Computed values

* cubic BAs (F-43m): GW (G₀W₀@PBE) calculated VBM–CBM gap 1.64 eV; vs lab value: band gap 1.82 eV (zincblende)
* MgSe₂Zn (R3m): HSE06@PBE calculated VBM–CBM gap 2.63 eV
* SeSn₅Te₄ (R3̄m), (112̄0) face, 6.6 Å thin film: PBEsol calculated VBM–CBM gap 0.00 eV
* zirconium oxysulfide (P2₁3): HSE06@PBE calculated VBM–CBM gap 3.78 eV
* SnO (Pmn21): HSE06@PBE calculated VBM–CBM gap 2.04 eV; vs lab value: SnO (P4/nmm): band gap 0.7 eV
* CaGaGeH (P3m1), (11-20) surface, 10.4 Å film: HSE06@PBE calculated VBM–CBM gap 0.89 eV
* Li₂NbO₆Ta (R3̄): PBE0@PBE calculated VBM–CBM gap 5.40 eV
* AlAs₃GaIn (Imm2): HSEsol calculated VBM–CBM gap 1.24 eV
* Ge₂S₅Sc₂ (P3̄m1), 2D slab, 2 monolayers: LDA calculated VBM–CBM gap 0.91 eV
* Pb₂SSe (R3̄m), (112̄0) face, 8.5 Å thin film: HSE06 calculated VBM–CBM gap 1.78 eV; vs lab value: bulk PbS0.5Se0.5 (alloy, Fm-3m): band gap 0.33 eV (300 K)
* AlNb₂ (P6₃/mmc), (112̄0) face, 4.6 Å thin film: PBE calculated VBM–CBM gap 0.00 eV; vs lab value: bulk AlNb2 (phase not stated): band gap 0 eV (metallic, no gap)
* BaCu₂O₂ (I4₁/amd): PBEsol (remark: doubtful) calculated VBM–CBM gap 1.28 eV
* C₆Hf₅Nb (C2/m): BLYP calculated VBM–CBM gap 0.00 eV
* indium phosphide, (110) face, 16.8 Å thin film: HSE06@PBE calculated VBM–CBM gap 1.47 eV; vs lab value: bulk InP (zinc blende, F-43m): band gap 1.34 eV (300 K)
* GeNiPdSi (P2₁/m), (001) face, 6.0 Å thin film: LDA calculated VBM–CBM gap 0.00 eV
* BaSrPb2 (Pm): PBEsol calculated VBM–CBM gap 0.00 eV
* aluminum antimonide, (110) face, 8.8 Å thin film: PBE calculated VBM–CBM gap 0.82 eV; vs lab value: bulk AlSb (zincblende, F-43m): band gap 1.65 eV
* N₆Nb₅Ta (P6̄2m), (101̄0) face, 13.3 Å thin film: r2SCAN calculated VBM–CBM gap 0.00 eV
* Br₆GeZn (R3), 2D slab, 2 monolayers: HSE06@PBE calculated VBM–CBM gap 2.43 eV
* CuO₄Sn₃ (Pmm2), 2D slab, thickness 1 layer: PBE+D3+U calculated VBM–CBM gap 0.00 eV
* TiWO5 (Pmn21), (100) surface, 5.7 Å film: r2SCAN calculated VBM–CBM gap 1.98 eV
* CsKTe₃ (Cmc2₁), (110) face, 20.8 Å thin film: HSE06@PBE calculated VBM–CBM gap 1.08 eV
* wurtzite zinc telluride, (112̄0) face, 6.4 Å thin film: BLYP calculated VBM–CBM gap 2.39 eV; vs lab value: ZnTe (P63mc): optical gap 3.13 eV (nanostructure, 1.5 nm, (11-20) face, UV-Vis absorption)
* NaCO2 (P21/c): HSE06 calculated VBM–CBM gap 5.12 eV